According to HSE06, Sr2NiSeO6 (No. 87) (cell parameters taken from Sr2NiTeO6) has a calculated bandgap energy of 2.2 eV.
According to HSEsol, CrRu2Ir6 (No. 12) has a calculated bandgap energy of 0.0 eV.
At the WC level, Pb4Fe3O8Cl (No. 123) (under 12 GPa) shows a calculated bandgap energy of 0.0 eV.
At the r2SCAN level, TaWSi2 (No. 166) shows a calculated bandgap energy of 0.0 eV.
According to r2SCAN, TiMnO3 (R3c) (at 5 GPa) has a calculated bandgap energy of 1.5 eV.
At the r2SCAN level, Cd5Zn2Te7 (No. 160) shows a calculated bandgap energy of 1.1 eV.
At the M06-SX level, La2P4O8BrCl (No. 139) shows a calculated bandgap energy of 0.7 eV.
At the PBEsol level, Ca3SiO (No. 74) (under uniaxial strain of +0.5% in the [010] direction) shows a calculated bandgap energy of 0.0 eV. As measured, unstrained Ca3SiO (Imma) has a band gap of 0.87 eV (powder, diffuse reflectance).
At the r2SCAN+rVV10 level, Mg2Y3Sn (P-3m1) (on the lattice of Mg2Y3Al) shows a calculated bandgap energy of 0.0 eV.
At the rVV10 level, Ni2Pd4Cu3Sn3 (P3m1) (at 6 GPa) shows a calculated bandgap energy of 0.0 eV.
At the r2SCAN+D3(BJ) level, ordered InP0.5As0.5 (No. 123) shows a calculated bandgap energy of 0.0 eV.
According to HSE06, Ag3Pd5 (No. 12) (C2/m configuration, 46% heteroatomic pairs) has a calculated bandgap energy of 0.0 eV.
At the B1WC level, NdBr3 (Cmcm) shows a calculated bandgap energy of 2.3 eV.
According to HISS, Sc4TiCd5 (P4/mmm) (-0.5% biaxial strain in the (110) plane) has a calculated bandgap energy of 0.0 eV.
At the evGW0@r2SCAN level, CaAl2S4 (I422) (+1.6% uniaxial strain along [100]) (remark: doubtful: the step to a band edge, which was taken from another method's bands, may not hold here) shows a calculated bandgap energy of 5.5 eV. As measured, unstrained CaAl2S4 (Fddd) has a band gap of 4.83 eV (single crystal, 13 K, optical absorption).
According to r2SCAN, Sc3Ga (No. 139) has a calculated bandgap energy of 0.0 eV.
At the GW (G0W0@HSE06) level, MgAgAlSe3 (No. 8) (under uniaxial strain of -3% in the [010] direction, other dimensions fixed) shows a calculated bandgap energy of 2.4 eV.
According to PBE0, MgZnGa2Al2O8 (No. 44) ((001) plane strained biaxially by -1%) has a calculated bandgap energy of 6.2 eV.
According to HSE06, Cu2SnS2Se (No. 36) has a calculated bandgap energy of 0.6 eV.
At the OFR2 level, ZrTaSe2Te2 (No. 164) (under 2 GPa) shows a calculated bandgap energy of 0.0 eV.
According to HSE06, La2GaAl4Si (No. 38) has a calculated bandgap energy of 0.0 eV.
At the r2SCAN level, ZrTi3Pd4In2Sb2 (No. 5) shows a calculated bandgap energy of 0.5 eV.
According to HSE06, BeGa2Te4 (No. 82) ((001) plane strained biaxially by +2%) has a calculated bandgap energy of 1.7 eV.
At the evGW0@PBEsol level, HfGeN2O (No. 9) ((001) plane strained biaxially by -0.5%) shows a calculated bandgap energy of 5.0 eV.
According to r2SCAN, La2AlLuO6 (No. 6) (under uniaxial strain of +2% in the [001] direction) has a calculated bandgap energy of 3.7 eV.
At the HSE06 level, Sc4AsS4 (No. 12) (under uniaxial strain of +4.5% in the [100] direction) shows a calculated bandgap energy of 0.0 eV.
According to r2SCAN50, ordered InP0.375Sb0.625 (No. 8) (Cm configuration, 42% heteroatomic pairs) has a calculated bandgap energy of 2.3 eV.
According to HISS, MgPb2 (No. 62) has a calculated bandgap energy of 0.0 eV.
At the rev-vdW-DF2 level, Bi2SbTe3 (No. 164) (under uniaxial strain of -4.5% in the [0001] direction, other dimensions fixed) shows a calculated bandgap energy of 0.0 eV.
At the AM05 level, CsRbSrH4 (No. 63) shows a calculated bandgap energy of 2.9 eV.
At the HSE06 level, ordered Fe3Ga0.5In0.5 (No. 123) (cell parameters taken from Fe6GaAl) (remark: doubtful: it relaxed to a cell whose proportions differ from the given one's by over 8%) shows a calculated bandgap energy of 0.0 eV.
At the HISS level, TiWS2Se2 (No. 164) ((0001) plane strained biaxially by -0.5%) shows a calculated bandgap energy of 0.0 eV.